compound  symmetry  system  observed  functional  result
SnSi2CGe2(100) surface  Imm2, #44  7.5 Å thick  -  LDA  vacuum work function 5.00 eV
CuYAs2(100) surface  P4/nmm, #129  7.7 Å thick  -  PBE  electronic DOS in a window of about ±0.2 eV centered on the Fermi energy 0.320 states/eV per atom
L10 NiZn  P4/mmm  under +3% of biaxial strain in the (001) plane  -  PBE  electronic DOS in a window of about ±0.4 eV centered on the Fermi energy 0.430 states/eV per atom
TiMoS2Te2  P3m1  Sb substituting for S (next to 3 Mo), 1 in 8  -  r2SCAN+D3(BJ)  electronic DOS in a window of about ±0.4 eV centered on the Fermi energy 0.438 states/eV per atom
alpha-GeS  -  two-dimensional (2D) nanosheet, 3 ML  GeS (Pnma): band gap 1.6 eV (nanostructure, 60 layers, absorption edge)  HSE06@PBE  calculated band-gap energy 2.02 eV
WC-type NbN  P-6m2  (11-20) surface, 7.3 Å film  -  PET-MAD-S 1.6 (machine-learned potential)  surface formation energy 3.31 J m⁻²
ordered W0.5Mo0.5Si2(100) surface  C2/m, #12  4.1 Å thick  -  PET-OMAD-S (machine-learned potential)  surface formation energy 2.41 J m⁻²
BiSbTe3  R3m, #160  -  -  PBE+D3(BJ)  average volume per atom 32.5 Å3/atom
Al4Cd  R-3m, #166  -  -  PBE  electronic DOS in a window of about ±0.2 eV centered on the Fermi energy 0.426 states/eV per atom
CuLi5O2S  P4/mmm, #123  neutral sulfur-on-copper antisite, 36-atom host supercell  -  PBE  mean outward displacement of first-shell atoms from the defect site 0.102 Å; displacement d_max of the most displaced host atom 0.102 Å
Hf4TiSe10  C2/m  -  -  PET-MAD-S 1.6+D3(BJ) (machine-learned potential)  lowest optical phonon frequency at Γ (imaginary shown as negative) -38.87 cm^-1
Mg2TiSn3O10  Cm  -  -  r2SCAN  electron effective mass m* 0.56 m0